According to DFT-PBE, tetragonal ordered SnS0.5Se0.5 (P4/mmm) ([100] axis strained uniaxially by +1.6%) has an energy difference ΔE with respect to the unstrained lattice of 1.219 meV per atom and a σ_uniaxial (tensile > 0) of 0.777 GPa.
At the DFT-r2SCAN level, tetragonal Ag2HgO2 (I4/mmm) shows an electronic density of states near the Fermi level (within about 0.2 eV) of 0.239 states/eV per atom.
At the DFT-PBEsol level, trigonal CoAgNi (P3m1) ([0001] axis strained uniaxially by -2.25%) (remark: doubtful) shows an electronic density of states near the Fermi level (within about 0.4 eV) of 1.083 states/eV per atom, a largest atomic spin magnetic moment of 1.808 Bohr magnetons, an energy difference ΔE with respect to the unstrained lattice of 5.166 meV per atom and a σ_uniaxial (tensile > 0) of -5.570 GPa.
According to GFN1-xTB (tight binding), monoclinic YInGa4N6 (Cm) has a cell volume per atom of 12.6 Å3/atom.
According to DFT-PBEsol, tetragonal BaCaPb2O6 (P4/mmm) has a cell volume per atom of 15.3 Å3/atom.
At the r2SCAN+D4 level, hexagonal AgGaSSe (P-6m2) shows an electronic density of states near the Fermi level (within about 0.2 eV) of 0.383 states/eV per atom.
At the DFT-PBE level, B2 nickel monoaluminide shows an electronic density of states near the Fermi level (within about 0.2 eV) of 0.420 states/eV per atom, a mean Fermi speed of 7.197 10⁵ m/s, a G_VRH of 71.92 GPa, an aggregate Young's modulus Y (VRH) of 187.5 GPa, an elastic constant C11 of 206.5 GPa and an elastic constant C12 of 137.8 GPa. In the lab, NiAl (Pm-3m) shows a shear modulus of 71.5 GPa (B2, 298 K), a Young's modulus of 195 GPa (single crystal, scanning acoustic microscopy and depth-sensing indentation), a C11 of 211.5 GPa (single crystal) and a C12 of 135.4 GPa (single crystal).
At the DFT-PBEsol level, rhombohedral ScIn3O6 (R3) shows a ΔEf of -2.14 eV atom⁻¹.
At the PET-OMAD-S (machine-learned potential) level, AlB2-type yttrium diboride shows a cell volume per atom of 11.8 Å3/atom. In the lab, it shows a volume of 11.98 Å³/atom (diffraction).
According to DFT-PBEsol, tetragonal CeLaCo2Si2 (P4mm) (biaxially strained by +1% in the (001) plane) has a magnetic moment of 0.25 Bohr magnetons per atom.
According to DFT-PBEsol, hexagonal indium nitride has a cell volume per atom of 15.5 Å3/atom. In the lab, it shows a volume of 15.39 Å³/atom (diffraction).
At the MACE-MPA-0 (machine-learned potential) level, tetragonal TiNbO4 (I-4m2) ([110] axis strained uniaxially by +1.6%) shows an energy difference ΔE with respect to the unstrained lattice of 1.379 meV per atom and a σ_uniaxial (tensile > 0) of 2.232 GPa.
According to LAK, orthorhombic MoWO5 (Cmmm) (remark: doubtful: it includes the strain energy of another functional's geometry) has a ΔEf of -2.06 eV atom⁻¹.
At the DFT-PBEsol level, monoclinic H4FeO2Cl2 (C2/m) (biaxially strained by +1% in the (010) plane) shows a largest atomic spin magnetic moment of 3.274 Bohr magnetons, an energy difference ΔE with respect to the unstrained lattice of 0.270 meV per atom and a direction-averaged in-plane stress σip (positive for tension) of 0.381 GPa.
According to DFT-PBE, Fe3GaB (Pm-3m) (no spin) has a cell volume per atom of 10.9 Å3/atom.
According to MACE-MPA-0 (machine-learned potential), SnGeC14 (P-4m2) (-1% biaxial strain in the (001) plane) has an energy difference ΔE with respect to the unstrained lattice of 1.992 meV per atom and a direction-averaged in-plane stress σip (positive for tension) of -4.314 GPa.
According to DFT-PBE, rhombohedral CdSnO3 (cadmium metastannate) (R32) has a calculated energy gap of 0.38 eV. In the lab, CdSnO3 (perovskite) shows a band gap of 3.0 eV.
At the DFT-PBE level, monoclinic TiVO4 (P21/m) ((100) biaxial strain, ε∥ = -4.5%, ε⊥ = 0) shows a magnetic moment of 0.17 Bohr magnetons per atom.
At the MACE-MPA-0 (machine-learned potential) level, K2TiO3 (Immm) shows a cell volume per atom of 14.0 Å3/atom.
At the PBE0 level, hexagonal Si3P4 (P63/m) (pressure: 1.5 GPa) shows a calculated direct band gap of 1.311 eV.
According to PBE+D3(BJ), Fe4STe3 (I4mm) has a magnetic moment of 0.91 Bohr magnetons per atom.
At the DFT-PBEsol level, orthorhombic ordered Ta0.75Nb0.25C (Pmmm) shows a ΔEf of -0.67 eV atom⁻¹.
According to SevenNet-l3i5 (machine-learned potential), KSnAs (P63/mmc) has a ΔEf of -0.20 eV atom⁻¹.
At the DFT-r2SCAN level, tetragonal LiAlSn2P4 (I-4) (pressure: 6 GPa) shows a calculated direct band gap of 1.669 eV.
At the PBE0@PBE level, sphalerite zinc telluride (biaxially strained by -1% in the (110) plane) shows a calculated direct band gap of 2.625 eV. Experiment gives unstrained ZnTe (F-43m) a band gap of 2.26 eV.
According to DFT-PBE, trigonal Cd3Hg3SSe5 (P3m1) (remark: doubtful) has an elastic constant C44 of 11.86 GPa, a ν_VRH of 0.368, a polycrystalline longitudinal sound velocity of 3.106 km/s, a vt (polycrystal) of 1.419 km/s and a Debye temperature ΘD from the average sound velocity of 153.9 K.
At the DFT-PBEsol level, OI-hafnium oxide (biaxially strained by -0.8% in the (100) plane) shows a maximum first-shell O–neighbour separation r_max of 2.202 Å and a lattice strain perpendicular to the (100) planes of 0.666 %.
At the SevenNet-0+D3(BJ) (machine-learned potential) level, orthorhombic ZnIn2Se4 (zinc indium selenide) (Aem2) shows a vt (polycrystal) of 1.666 km/s and a Debye temperature ΘD from the average sound velocity of 185.5 K.
At the PET-MAD-S 1.6 (machine-learned potential) level, tetragonal InAuSb2 (P-4m2) (remark: doubtful: it relaxed to a cell whose proportions differ from the given one's by over 8%) shows a lowest optical phonon frequency at Γ (imaginary shown as negative) of 39.34 cm^-1.
According to DFT-PBEsol, tetragonal NaCuSe (P4/nmm) ([110] axis strained uniaxially by +2%) has a lattice constant a of 4.049 Å, a c lattice constant of 6.783 Å, a D_calc of 4.944 g/cc, an average nearest-neighbour interatomic distance of 2.654 Å, a shortest Cu nearest-neighbour distance of 2.514 Å and a maximum first-shell Cu–neighbour separation r_max of 2.514 Å. In experiments on unstrained NaCuSe (P4/nmm), a = 4.1, c = 6.82 Å (diffraction).
At the DFT-PBE level, NaCl-type scandium phosphide shows a bulk modulus B0 of 98 GPa.
At the PBE+D3(BJ) level, trigonal Sn3S4Se2 (P-3m1) (biaxially strained by -0.75% in the (0001) plane) shows an effective mass of electrons of 0.36 m_e.